Calculated properties

| Crystal | Space group | Case | Functional | Result | experimental value |
|---|---|---|---|---|---|
| zinc indate (ZnIn2O4) | I4/mmm, no. 139 | in the unit cell of ZnLa2O4 | AM05 | calculated band gap E_g 0.00 eV | - |
| GaAlAsSb | Pmm2 | - | r2SCAN+D3(BJ) | bulk modulus 66 GPa | - |
| CdMnO2 | C2/m, no. 12 | ε_[100] = -0.8%, uniaxial | PBE+U | largest local spin magnetic moment μ_spin 4.660 μ_B | - |
| Li2Ni3NbO8 | P63mc, no. 186 | - | PBE+U | formation energy per atom -1.80 eV atom⁻¹ | - |
| ZrTi3MoN5 | R3m, no. 160 | ε_biax = -1.6% in the (0001) plane | DFT (PBEsol) | density of states within about 0.2 eV of the Fermi energy 0.364 states/eV per atom; total energy per atom referenced to zero strain 8.259 meV/atom; mean biaxial stress (tension positive) -8.296 GPa | - |
| AlCu | P-1, no. 2 | ε_[001] = +1%, uniaxial | CHGNet 0.3.0 (machine-learned potential) | cell volume per atom 14.0 Å³ per atom | unstrained AlCu (C2/m): volume 14.03 Å³/atom (diffraction) |
| ordered PbZr0.5Ti0.5O3 | R3m, no. 160 | ε_biax = +0.8% in the (0001) plane | DFT (PBEsol) | cell volume per atom 13.4 Å³ per atom | - |
| CdHgTe2 | P3m1 | -3% uniaxial strain along [11-20] | Stillinger-Weber (force field) | total energy per atom referenced to zero strain 4.638 meV/atom; uniaxial stress (tension positive) -1.500 GPa | - |
| Sc5Al2P7 | C2/m, no. 12 | - | r2SCAN meta-GGA | calculated band gap E_g 0.00 eV | - |
| TaMoSe2Te2 | P3m1, no. 156 | ε_biax = +2.4% in the (0001) plane | DFT-LDA | cell volume per atom 23.2 Å³ per atom | - |
| α-quartz-type gallium arsenate | P3121, no. 152 | ε_[11-20] = -2.4%, uniaxial | HSE06@PBE | calculated band gap E_g 5.13 eV | - |
| ordered Zr0.125Hf0.875Si | Pmmm, no. 47 | at 4 GPa | DFT (PBEsol) | cell volume per atom 16.5 Å³ per atom | - |